First-principles data

211 MAX phase Ta2AlC, +2.4% biaxial strain in the (10-10) plane, other dimensions held | HSE06 (remark: without LO-TO splitting) | highest phonon wavenumber at q = 0 (without LO–TO splitting): 676 1/cm
Sr4N2BrI (R-3m) | PBEsol | frequency of the lowest Γ-point optical mode (negative values denote imaginary frequencies): 42.88 1/cm | mean electronic dielectric constant ε∞: 5.423 | orientationally averaged refractive index in the long-wavelength limit: 2.329 | signed birefringence (nε − nω): -0.033
Y2Ga3Al3 (Pmmm) | r²SCAN | cell length a: 4.248 angstrom | lattice parameter b: 4.274 angstrom | c-axis lattice parameter: 8.391 angstrom | D_calc: 5.100 g/cc | mean nearest-neighbor separation: 2.970 angstrom
NaLiS (F-43m) | PBEsol+D3(BJ) | incompressibility: 38 GPa
PbZn3S2Se2 (Pm) | r²SCAN | directionally averaged hole effective mass (harmonic mean): 0.713 m_e
monoclinic MoSnPtS6 (Cm) | HSE06 (remark: doubtful) | computed minimum direct energy gap: 0.411 eV
tetragonal gadolinium arsenate (GdAsO4) (I41/amd) | PBEsol (remark: without LO-TO splitting) | highest phonon wavenumber at q = 0 (without LO–TO splitting): 847 1/cm [lab value: highest zone-centre phonon 887 cm⁻¹ (polarised Raman)]
ZrGeSb (P4/nmm), -1% uniaxial strain along [001] | OFR2 | volume: 20.6 Å3/atom
monoclinic ZrTaAlC (Cm) | WC (remark: doubtful: it includes the strain energy of another functional's geometry) | E_form: -0.66 eV per atom
hexagonal Hf3Sn (P63/mmc) | HSE06 (remark: without LO-TO splitting) | highest phonon wavenumber at q = 0 (without LO–TO splitting): 160 1/cm
orthorhombic RhAgCu2 (Pmm2) | PBEsol | volume: 13.4 Å3/atom
cubic MoSi (P213) | r²SCAN | E_form: -0.32 eV per atom
rhombohedral BaSrTe2O8 (R-3) | HSE06 | frequency of the lowest Γ-point optical mode (negative values denote imaginary frequencies): -45.96 1/cm
orthorhombic In2AlBAs4 (Amm2) | r²SCAN | cell length a: 3.990 angstrom | lattice parameter b: 7.974 angstrom | c-axis lattice parameter: 11.57 angstrom | D_calc: 5.118 g/cc | mean nearest-neighbor separation: 2.332 angstrom | smallest first-neighbour distance of boron: 2.149 angstrom
cubic Mg6TiO8 (Fm-3m), -1.5% uniaxial strain along [001] | rigid-ion Morse (force field) (remark: without LO-TO splitting) | highest phonon wavenumber at q = 0 (without LO–TO splitting): 784 1/cm
stannite Cu2CdGeTe4, +0.8% uniaxial strain along [001] | PBEsol | volume: 28.0 Å3/atom
tetragonal CaRu2SiP (I4mm) | AM05 | electronic DOS in a window of about ±0.2 eV centered on the Fermi energy: 0.527 states/eV per atom
tetragonal PdAu2In (I-4m2) | optB86b-vdW | electronic DOS in a window of about ±0.2 eV centered on the Fermi energy: 0.396 states/eV per atom | average band velocity magnitude at EF: 8.625 10⁵ m/s | E − E(P4/mmm): 8.47 meV atom⁻¹
monoclinic LuBS3 (C2/m) | PBEsol | εs: 14.1
cubic Sc2CdIn (Fm-3m) | r2SCAN+SOC | computed energy gap: 0.00 eV
trigonal ScIn2N3 (P-3m1), -1.5% biaxial strain in the (0001) plane | LDA | computed minimum direct energy gap: 1.140 eV
monoclinic Cu2NiSiO4 (P2/m), +1.6% uniaxial strain along [001], other dimensions held | HSE06 | computed energy gap: 2.81 eV
zirconium carbosulfide MAX phase (P63/mmc) | TASK | electronic DOS in a window of about ±0.2 eV centered on the Fermi energy: 0.202 states/eV per atom
tetragonal Sc4IrAu (P4/mmm) | PET-OMat-S (machine-learned potential) | elastic stiffness constant C44: 51.09 GPa | Hill-averaged Poisson ratio: 0.316 | polycrystalline longitudinal sound velocity: 4.040 km s⁻¹ | shear sound speed (polycrystalline): 2.098 km s⁻¹ | θD^el: 254.2 K
hexagonal Au3Zn (P-6m2) | optB86b-vdW (remark: without LO-TO splitting) | highest phonon wavenumber at q = 0 (without LO–TO splitting): 203 1/cm
orthorhombic Cd2Zn2STeSe2 (Amm2) | PBEsol | volume: 25.6 Å3/atom
tetragonal Cu2BrI (P42cm) | HSE06+D3(BJ) | computed minimum direct energy gap: 3.281 eV | directionally averaged hole effective mass (harmonic mean): 0.721 m_e
orthorhombic InAl3P3Sb (Pmm2) | DD-RSH-CAM | computed energy gap: 1.58 eV
trigonal Pt3SSe2Te3 (P3m1), +3% uniaxial strain along [1-100], other dimensions held | r2SCAN+D3(BJ) (remark: without LO-TO splitting) | highest phonon wavenumber at q = 0 (without LO–TO splitting): 274 1/cm
rhombohedral Ag2AlIn (R3m) | PBEsol | computed energy gap: 0.00 eV
orthorhombic Zr3Nb3Ir2 (Pmm2) | PBEsol | ρ(300 K): 36.8 μΩ cm
tetragonal Li2BaSnO4 (I-42m), on the lattice of Li2BaGeO4 | r²SCAN | εs: 8.9